{"compound": "TaTeS", "space_group": "R-3m", "system": "ISPIN = 1", "method": "optB86b-vdW", "energy of formation [eV per atom]": -0.69}
{"compound": "Hf2Tl3BBi2", "space_group": "P-3m1", "method": "r2SCAN+rVV10", "energy of formation [eV per atom]": -0.28}
{"compound": "olivine-type Ca2SnS4", "method": "r2SCAN+rVV10", "energy of formation [eV per atom]": -1.62}
{"compound": "P2O3 (phosphorus trioxide)", "space_group": "P-1", "measured": "P4O6 (P21/m): formation enthalpy = -1640.1 kJ/mol (derived using P4O10 formation enthalpy of -2983.1 kJ/mol)", "method": "HSE06+D3", "energy of formation [eV per atom]": -1.69}
{"compound": "Mg2MnN2", "space_group": "C2/m", "method": "r2SCAN+rVV10", "energy of formation [eV per atom]": -0.76}
{"compound": "ordered In0.75Al0.25P", "space_group": "P-43m", "method": "r2SCAN", "energy of formation [eV per atom]": -0.46}
{"compound": "CuAl3PN5", "space_group": "C222_1", "method": "r2SCAN", "energy of formation [eV per atom]": -1.11}
{"compound": "ordered Ga0.5Al0.5Sb", "space_group": "Pmn2_1", "method": "r2SCAN+rVV10", "energy of formation [eV per atom]": -0.22}
{"compound": "CsCl-type ScRh", "measured": "formation enthalpy = -189 kJ/mol, or -0.979 eV/atom", "method": "r2SCAN", "energy of formation [eV per atom]": -1.07}
{"compound": "Co3Bi2S2", "space_group": "I2_13", "method": "r2SCAN+rVV10", "energy of formation [eV per atom]": -0.17}
{"compound": "SrCa8Cu7F32", "space_group": "Pmmm", "method": "r2SCAN+U", "energy of formation [eV per atom]": -3.21}
{"compound": "TiTa2Nb2Ni14Te", "space_group": "I4mm", "method": "r2SCAN", "energy of formation [eV per atom]": -0.26}
{"compound": "TlCo2O4", "space_group": "P2_1/m", "method": "r2SCAN", "energy of formation [eV per atom]": -1.17}
{"compound": "CaNi2Si2", "space_group": "I4/mmm", "method": "r2SCAN", "energy of formation [eV per atom]": -0.65}
{"compound": "Ti6Ni17Si7", "space_group": "I4mm", "method": "r2SCAN", "energy of formation [eV per atom]": -0.69}
{"compound": "Co4NbTe4", "space_group": "I4/m", "system": "ISPIN = 1", "method": "r2SCAN", "energy of formation [eV per atom]": 0.04}
{"compound": "TlCu2Te2", "space_group": "P-3m1", "measured": "TlCu2Te2 (I4/mmm): formation enthalpy = -94.3 kJ/mol (298 K, EMF)", "method": "r2SCAN", "energy of formation [eV per atom]": -0.16}
{"compound": "AlB2-type zirconium diboride", "space_group": "P6/mmm", "measured": "formation enthalpy = -76 kcal/mol", "method": "r2SCAN", "energy of formation [eV per atom]": -1.06}
{"compound": "VSe", "space_group": "P63/mmc", "system": "no spin", "method": "r2SCAN", "energy of formation [eV per atom]": -0.57}
{"compound": "Cu2ZnSiSe2S2", "space_group": "C2", "method": "r2SCAN", "energy of formation [eV per atom]": -0.58}
{"compound": "ThPd5Cd2", "space_group": "P4/mmm", "method": "r2SCAN", "energy of formation [eV per atom]": -0.70}
{"compound": "CaBi2O4", "space_group": "R-3m", "method": "r2SCAN+U", "energy of formation [eV per atom]": -1.87}
{"compound": "V7Mn6Fe2", "space_group": "P4/mmm", "method": "r2SCAN", "energy of formation [eV per atom]": -0.20}
{"compound": "palmierite-type strontium orthovanadate", "method": "r2SCAN+U", "energy of formation [eV per atom]": -3.06}
{"compound": "Cs3InO3", "space_group": "P2_1/c", "method": "HSE06", "energy of formation [eV per atom]": -1.32}
{"compound": "Mg2Sn3Se8", "space_group": "P-3m1", "method": "r2SCAN+rVV10", "energy of formation [eV per atom]": -0.70}
{"compound": "2H-molybdenum disulfide", "measured": "formation enthalpy = -276.1 kJ/mol (molybdenite, C7, 298.15 K)", "method": "r2SCAN+rVV10", "energy of formation [eV per atom]": -0.99}
{"compound": "In2Nb5N6", "space_group": "P-6m2", "method": "r2SCAN", "energy of formation [eV per atom]": -0.95}
{"compound": "CrB-type YCo", "space_group": "Cmcm", "method": "r2SCAN+rVV10", "energy of formation [eV per atom]": -0.09}
{"compound": "Mg3TeSe2", "space_group": "Cmcm", "method": "r2SCAN+rVV10", "energy of formation [eV per atom]": -1.28}
{"compound": "Sc2GeTe4", "space_group": "C2/m", "method": "r2SCAN+rVV10", "energy of formation [eV per atom]": -1.00}
{"compound": "GeTa10Mo6Se31", "space_group": "R3m", "method": "r2SCAN+rVV10", "energy of formation [eV per atom]": -0.81}